First-principles data

Formula  Space group  Case  measured  Functional  Remark  Result
Zr2V3N5  #166  -  -  GGA-PBE  -  density of states within about 0.2 eV of the Fermi level 0.721 states/eV per atom; spin polarisation near the Fermi level 5.23 %
GeBi2Te4  -  sheet, +2% uniaxial strain along a shortest lattice vector  -  PBE0@PBE  -  calculated smallest direct gap 1.419 eV
Sb2Ga3P5  R3m  -  -  GGA-PBEsol  -  volume 23.1 Å³/atom
LuLaTa2O8  #3  -  -  SevenNet-l3i5 (machine-learned potential)  -  bulk modulus 102 GPa
HfTi3O8  #8  +2.4% biaxial strain in the (010) plane  -  HSEsol  -  calculated smallest direct gap 4.503 eV
Sr2GeMnO6  #164  at 3 GPa  -  PBEsol0  not the ground state  calculated band gap 4.64 eV
WVN2  #194  -  -  GGA-PBE  -  density of states within about 0.2 eV of the Fermi level 0.278 states/eV per atom
CdF2  -  2D sheet, +1% biaxial strain in its plane  -  PW91  -  electron effective mass 0.56 m_e
Hf2VRu3As3  #46  -  -  GGA-PBE  -  formation energy -0.61 eV/atom
hexagonal CrSi2  -  -  bulk modulus = 172 GPa (single crystal)  r²SCAN  -  bulk modulus 220 GPa
Y2O3  P42/nnm  -  -  SCAN  doubtful: it includes the strain energy of another functional's geometry  energy relative to the P42/mcm structure 139.1 meV/atom
Ni4GeSi3  #6  +1.5% uniaxial strain along [100]  -  rSCAN  -  density of states within about 0.2 eV of the Fermi level 0.294 states/eV per atom
Si3GeSn2  #44  -  -  r²SCAN  -  lattice constant a 4.099 Å; lattice constant b 4.129 Å; lattice constant c 17.69 Å; density 4.374 g/cm³; mean distance to the nearest neighbour 2.481 Å
Ga2CO  #156  -  -  GGA-PBE  -  formation energy -0.44 eV/atom
SnSe  #225  on the lattice of SnS  -  GGA-PBEsol  -  mean distance to the nearest neighbour 2.869 Å; mean distance from the Se site to its 6 nearest neighbours 2.869 Å
Sr2CuO2I2  -  2D sheet  -  PBE+D3(BJ)  doubtful  density of states within about 0.2 eV of the Fermi level 0.137 states/eV per atom
Cu2H2OS  #6  +1.6% biaxial strain in the (001) plane, other dimensions held  -  MACE-MPA-0 (machine-learned potential)  -  energy relative to the unstrained cell 1.963 meV/atom; mean in-plane stress, positive in tension 1.557 GPa
Fe2Co2Pd3Ni  #10  -0.8% biaxial strain in the (001) plane  -  PET-OMat-S (machine-learned potential)  -  volume 12.8 Å³/atom
CrP  #194  started as wurtzite  -  GGA-PBE  -  density of states within about 0.2 eV of the Fermi level 0.991 states/eV per atom; spin polarisation near the Fermi level 30.63 %; largest spin moment on one atom 1.436 μB
PdPt2Co3O6  #12  -  -  r2SCAN+rVV10  -  volume 10.2 Å³/atom
KHgSb  #186  -  -  PET-OMAD-S (machine-learned potential)  without LO-TO splitting  highest zone-center phonon 135 cm-1
Sn2SiGe3  #8  -  -  r²SCAN  -  density of states within about 0.4 eV of the Fermi level 0.081 states/eV per atom
Zn2SeTe  #156  -  -  GGA-PBE  -  elastic Debye temperature 234.7 K
Al4SbPAs2  Pm  -3% biaxial strain in the (001) plane, other dimensions held  -  PET-OMat-S (machine-learned potential)  -  lowest optical phonon at the zone centre (negative if imaginary) 42.56 cm⁻¹
Sr2Tl2NP  #47  at 2 GPa  -  r²SCAN  -  calculated band gap 0.00 eV
SnGeBi4Te8  -  sheet, -1% uniaxial strain along a shortest lattice vector  -  GGA-PBE  -  electron affinity 3.48 eV
hcp Cd  -  -  -  DFT-LDA  -  density of states within about 0.2 eV of the Fermi level 0.210 states/eV per atom; mean Fermi velocity 13.81 10⁵ m/s
YNbO4  P-4m2  -  YNbO4 (C2/c): volume = 12.22 Å³/atom (diffraction)  SevenNet-l3i5 (machine-learned potential)  -  volume 11.8 Å³/atom
Pt4SiGe5  Imm2  -  -  LAK  -  density of states within about 0.2 eV of the Fermi level 0.417 states/eV per atom
In4Al2P5Sb  #6  -3% uniaxial strain along [001]  -  PET-OMAD-S (machine-learned potential)  -  volume 24.5 Å³/atom
NaLiNiF4  P4122  -  -  PBE+U  -  largest spin moment on one atom 1.840 μB
VCr2AlO6  #146  -  -  BLYP  not the ground state  magnetic moment 0.80 μB/atom